Simulation summary

Crystal, Space group, Case, Theory, Result, observed
Co2NS4, Pca21, -, r2SCAN+rVV10, volume 14.4 Å³ per atom, -
BaPtSn, P213, -, r²SCAN, density 8.20 g/cm³; energy above competing phases -92 meV/atom; cohesive energy 4.62 eV/atom; states at Fermi level 0.20 per eV per atom, -
Te17Se12, "P1, triclinic", -, r2SCAN+rVV10, net magnetic moment 0.00 μB per atom, -
Na3BO3, "R-3c, rhombohedral", -, r²SCAN, volume 12.6 Å³ per atom, Na3BO3 (P21/c): volume = 12.18 Å³/atom (diffraction)
Cd7I12, "P2/m, monoclinic", -, HSE06, calculated band gap 2.43 eV, -
MgNiScTaO6, "R3, rhombohedral", -, r2SCAN+U, largest atomic moment 1.70 μB; magnetisation 0.00 T; lead of parallel spins over the best other order -2 meV per magnetic atom, -
Tl2Ge5S6, "P2_1, monoclinic", -, vdW-DF3-opt2, volume 22.7 Å³ per atom, -
BaC6, "P6_3/mmc, hexagonal", "(0001) slab, a different cut", r2SCAN+rVV10, surface energy 0.79 J/m², -